With MACE-MPA-0 (machine-learned potential), we obtain for pyrite-type SnO2 (external pressure of 4 GPa) a cell volume per atom of 11.2 A^3/atom. In experiments on SnO2 (P42/mnm) at ambient pressure, the volume is 11.91 Å³/atom (diffraction).
With WC, we obtain for SiO2 in C2 a cell volume per atom of 16.9 A^3/atom. When SiO2 (P3221) is measured, the volume is 12.56 Å³/atom (diffraction).
With GFN1-xTB (tight binding), we obtain for Cu4ClI3 in Cm (external pressure of 2 GPa) a cell volume per atom of 26.5 A^3/atom.
Calculations on Zn2PtTi in Fm-3m with r2SCAN yield a cell volume per atom of 14.3 A^3/atom.
Calculations on Sn5MgO6 in Pm (external pressure of 5 GPa) with r²SCAN+D3(BJ) yield a cell volume per atom of 16.1 A^3/atom.
With PBEsol, we obtain for GeSi5C6 in P3m1 a cell volume per atom of 10.6 A^3/atom.
Calculations on WNbO4 in Cmmm with PBEsol yield a cell volume per atom of 11.3 A^3/atom.
Calculations on Al2Ga4P5As in Cm ((001) biaxial strain, ε = +1%) with PET-MAD-S 1.6 (machine-learned potential) yield a cell volume per atom of 21.0 A^3/atom.
Calculations on Ge9Si in R3m (ε_[11-20] = +2%, uniaxial) with MACE-MPA-0 (machine-learned potential) yield a cell volume per atom of 23.3 A^3/atom.
With rev-vdW-DF2, we obtain for Pt3NiSe4 in R3m a cell volume per atom of 19.0 A^3/atom.
With PBEsol, we obtain for Cd2MgTe3 in P3m1 ((0001) biaxial strain, ε = +2%) a cell volume per atom of 34.7 A^3/atom.
Calculations on Sn5Ge2Si5 in Pmm2 with PET-MAD-S 1.6 (machine-learned potential) yield a cell volume per atom of 26.4 A^3/atom.
Calculations on InAuO2 in P63/mmc with PBE yield a cell volume per atom of 15.4 A^3/atom.
With PBEsol, we obtain for TaPb2BiO6 in Fm-3m a cell volume per atom of 15.6 A^3/atom.
Calculations on TlHgGd in P63/mmc with MACE-MPA-0 (machine-learned potential) yield a cell volume per atom of 26.2 A^3/atom.
Calculations on InAl3P2As2 in Pm (+0.8% biaxial strain in the (001) plane) with PBE yield a cell volume per atom of 23.7 A^3/atom.
With LDA, we obtain for AlGa2BN4 in Pm ((001) biaxial strain, ε = -3%) a cell volume per atom of 9.0 A^3/atom.
With PBE, we obtain for Nb4AsP3 in C2 (ε_[010] = +1.2%, uniaxial) a cell volume per atom of 16.5 A^3/atom.
With r2SCAN, we obtain for ZnCdS2 in P3m1 a cell volume per atom of 22.4 A^3/atom.
Calculations on naquite (FeSi) with PET-OMat-S (machine-learned potential) yield a cell volume per atom of 11.0 A^3/atom.
Calculations on W2Ta in Fmmm ((001) biaxial strain, ε = -0.75%) with r2SCAN yield a cell volume per atom of 16.3 A^3/atom.
Calculations on SnSi5 in Imm2 (at 0.5 GPa) with optB86b-vdW yield a cell volume per atom of 22.3 A^3/atom.
Calculations on rock-salt VC in Fm-3m with PBEsol yield a cell volume per atom of 8.8 A^3/atom. In the lab, it shows a volume of 9.14 Å³/atom (diffraction).
Calculations on SnOsTe in Pmn21 with PBE yield a cell volume per atom of 22.3 A^3/atom.
Calculations on Ga4SeTe5 in Cm (external pressure of 4 GPa) with r²SCAN+D3(BJ) yield a cell volume per atom of 24.5 A^3/atom.
With PBE, we obtain for Cd5Se4Te in I-4m2 a cell volume per atom of 31.0 A^3/atom.
Calculations on Sc2GaInN4 in P-42m with r2SCAN yield a cell volume per atom of 14.0 A^3/atom.
Calculations on Zn7S5Se2 in I-4m2 with SevenNet-l3i5+D3(BJ) (machine-learned potential) yield a cell volume per atom of 20.4 A^3/atom.
Calculations on hcp Cu in P63/mmc with EAM (force field) yield a cell volume per atom of 11.8 A^3/atom. When Cu (Fm-3m) is measured, the volume is 11.81 Å³/atom (diffraction).
Calculations on ZrGe2SiO8 in Cmmm with LDA yield a cell volume per atom of 9.6 A^3/atom.
Calculations on CeLaH6 in R-3m ((11-20) biaxial strain, ε = -2.4%) with PBEsol yield a cell volume per atom of 9.7 A^3/atom.
Calculations on B2 RuSc in Pm-3m with RPBE yield a cell volume per atom of 17.0 A^3/atom. Experimentally, it has a volume of 16.43 Å³/atom (diffraction).